First-principles data

crystal  space group  system  functional  remark  result  measured
TiCuAl₄  I4/mmm  -  hybrid DFT (HSE06)  -  theoretical band gap 0.00 eV  -
MgRh₅  P6̄2m  +1% biaxial strain in the (0001) plane  MACE-MPA-0 (machine-learned potential)  -  volume 14.5 Å³ per atom  -
ordered Si₀.₅Sn₀.₅  P6̄m2  +0.8% biaxial strain in the (0001) plane  hybrid DFT (HSE06)  -  theoretical band gap 0.55 eV  -
BaMgPH  P6₃mc  -  DFT (PBEsol)  -  hole mass (harmonic mean over directions) 1.264 m_e; shear modulus (Hill average) 31.17 GPa; Young's modulus (Hill average) 76.43 GPa; elastic constant C11 90.42 GPa; elastic constant C12 30.24 GPa  -
As₄O₇  P1̄  -  DFT (r2SCAN)  doubtful: two programs disagree under PBEsol  lattice constant a 6.660 Å; lattice constant b 6.975 Å  -
Co3PtNi2  P3m1  -  EAM (force field)  -  elastic constant C44 57.15 GPa; Poisson's ratio (Hill average) 0.344; longitudinal speed of sound in a polycrystal 4.734 km/s; transverse speed of sound in a polycrystal 2.310 km/s; elastic Debye temperature 340.0 K  -
Y₃As₂Se  C2/m  -  DFT (PBEsol)  -  theoretical band gap 0.00 eV  -
NbCoMo₄  Cmm2  on the lattice of NbWMo4  DFT (r2SCAN)  -  lowest optical phonon at the zone centre (negative if imaginary) 68.15 cm⁻¹  -
ordered SiS₀.₅Te₀.₅Se  Cm  -  evGW0@r2SCAN  -  theoretical band gap 3.14 eV  -
LaAgOSe  P4/nmm  -  MACE-MPA-0 (machine-learned potential)  without LO-TO splitting  highest zone-center phonon frequency 423 cm⁻¹  -
AuSn  I4/mmm  -  DFT (r2SCAN)  doubtful  mean Fermi velocity 11.70 10⁵ m/s; resistivity times mean free path, ρλ (along c) 8.310 10⁻¹⁶ Ω m²  -
1T-HfSe₂  -  -0.5% uniaxial strain along [0001]  LDA (VWN)  -  theoretical smallest direct gap 1.317 eV  unstrained HfSe2 (1T, P-3m1): smallest direct gap 2.02 eV (reflectivity)
ordered Cd₀.₂Hg₀.₈Se₀.₂Te₀.₈  R3m  +1.5% biaxial strain in the (11-20) plane  SevenNet-l3i5 (machine-learned potential)  -  lowest optical phonon at the zone centre (negative if imaginary) 16.71 cm⁻¹  -
Ga₃BNP₃  Amm2  -  hybrid DFT (HSE06)  -  theoretical smallest direct gap 0.549 eV  -
Mg3Rh2Cu  P4/mmm  -  DFT (r2SCAN)  -  resistivity times mean free path, ρλ (along c) 12.13 10⁻¹⁶ Ω m²  -
ordered In₀.₂Ga₀.₄Al₀.₄As  I4̄m2  -  M08-SO  -  theoretical smallest direct gap 2.978 eV  -
Pd₅Cu  P4/mmm  -  DFT-LDA  -  density of states within about 0.2 eV of the Fermi level 1.777 states/eV per atom  -
Sr₂PtH₄  I4/mmm  +1% biaxial strain in the (001) plane  DFT (PBEsol)  -  theoretical band gap 1.16 eV  -
Sc₄GaPS₂  P2/m  -  DFT (PBEsol)  -  resistivity at 300 K 28.6 μΩ cm  -
HgCd5S2Te4  P3m1  -  PET-MAD-S 1.6 (machine-learned potential)  -  volume 31.8 Å³ per atom  -
VPd₂Ag  Fmmm  -  DFT (PBEsol)  -  density 10.54 g/cm³; mean distance to the nearest neighbour 2.736 Å; lattice constant a 5.530 Å; lattice constant b 5.534 Å; lattice constant c 7.654 Å; mean distance from the Ag site to its 12 nearest neighbours 2.746 Å  -
Ta2MnFeRu4  I4/mmm  -  DFT (PBEsol)  -  formation energy -0.15 eV per atom  -
Y₂Sc₃In₂N₇  R3m  -1.5% biaxial strain in the (0001) plane  r2SCAN+D3(BJ)  -  volume 12.2 Å³ per atom  -
YTi3Al8  R3m  -  MACE-MPA-0 (machine-learned potential)  -  volume 17.1 Å³ per atom  -